cubic Ba2BiTaO6 (Fm-3m) was studied in PET-MAD-S 1.6+D3(BJ) (machine-learned potential) (remark: without LO-TO splitting), where its highest optical phonon frequency at Γ equals 792 1/cm.
Within Tersoff (force field), 2H-Si0.5Ge0.5 (uniaxially strained by +1.2% along [11-20]) (remark: without LO-TO splitting) is found to have a highest optical phonon frequency at Γ of 445 1/cm. In experiments on Si0.5Ge0.5 (diamond-type random alloy, Fd-3m), the highest zone-centre phonon is 490 cm⁻¹ (film, 300 K, Raman scattering).
Ba2ZrS4 (I4/mmm) (+0.5% equibiaxial strain in (001)) was studied in PET-OMAD-S (machine-learned potential) (remark: without LO-TO splitting), where its highest optical phonon frequency at Γ equals 355 1/cm.
Within MACE-MPA-0 (machine-learned potential), an atomically thin sheet of niobium diselenide (under an in-plane biaxial strain of +1.2%) (remark: without LO-TO splitting) is found to have a highest optical phonon frequency at Γ of 287 1/cm.